HfMo in Pm-3m, No. 221 was studied in DFT-r2SCAN, where its average volume per atom equals 18.1 Å³ per atom.

Within DFT-PBEsol, TiVB2 in Amm2 is found to have an average volume per atom of 9.6 Å³ per atom.

Within r2SCAN+rVV10, ZnIn<sub>3</sub>As<sub>3</sub>Te in R3m, No. 160 is found to have an average volume per atom of 28.1 Å³ per atom.

When CuAl2 (I4/mcm) is measured, the volume is 14.96 Å³/atom (diffraction). Within r2SCAN+rVV10, θ-CuAl2 in I4/mcm is found to have an average volume per atom of 14.3 Å³ per atom.

When Co2Al5 (P63/mmc) is measured, the volume is 13.67 Å³/atom (diffraction). Within DFT-r2SCAN, Co<sub>2</sub>Al<sub>5</sub> in P6<sub>3</sub>/mmc, No. 194 is found to have an average volume per atom of 13.5 Å³ per atom.

Within r2SCAN+rVV10, NdTh<sub>4</sub>As<sub>5</sub> in I4/m, No. 87 is found to have an average volume per atom of 27.0 Å³ per atom.

Within r2SCAN+rVV10, Sb<sub>2</sub>O<sub>2</sub>ClF in P-1, No. 2 is found to have an average volume per atom of 18.8 Å³ per atom.

Measurements on Al4C3 (R-3m) find a volume of 11.42 Å³/atom (diffraction). Within HSE06+D3, rhombohedral tetraaluminium tricarbide is found to have an average volume per atom of 11.1 Å³ per atom.

NaAg3Ti2Se6 in Cm was studied in r2SCAN+rVV10, where its average volume per atom equals 22.5 Å³ per atom.

SrBe<sub>2</sub>B in C2/m, No. 12 was studied in r2SCAN+rVV10, where its average volume per atom equals 15.9 Å³ per atom.

Experimentally, SiO2 (P3221) has a volume of 12.56 Å³/atom (diffraction). SiO<sub>2</sub> (silicon(IV) oxide) in P4<sub>2</sub>/nmc, No. 137 was studied in DFT-r2SCAN, where its average volume per atom equals 10.8 Å³ per atom.

Within DFT-r2SCAN, RbMgH3 in P63/mmc is found to have an average volume per atom of 16.6 Å³ per atom.

Within DFT-r2SCAN, Cu<sub>3</sub>Ge<sub>18</sub>O<sub>32</sub> in Pm, No. 6 is found to have an average volume per atom of 10.0 Å³ per atom.

LiPt<sub>2</sub>Cu<sub>2</sub> in R-3m, No. 166 was studied in DFT-r2SCAN, where its average volume per atom equals 13.3 Å³ per atom.

trigonal GST-124 was studied in rev-vdW-DF2, where its average volume per atom equals 31.1 Å³ per atom.

Within r2SCAN+rVV10, LiIn<sub>2</sub>GeSb in R3m, No. 160 is found to have an average volume per atom of 26.3 Å³ per atom.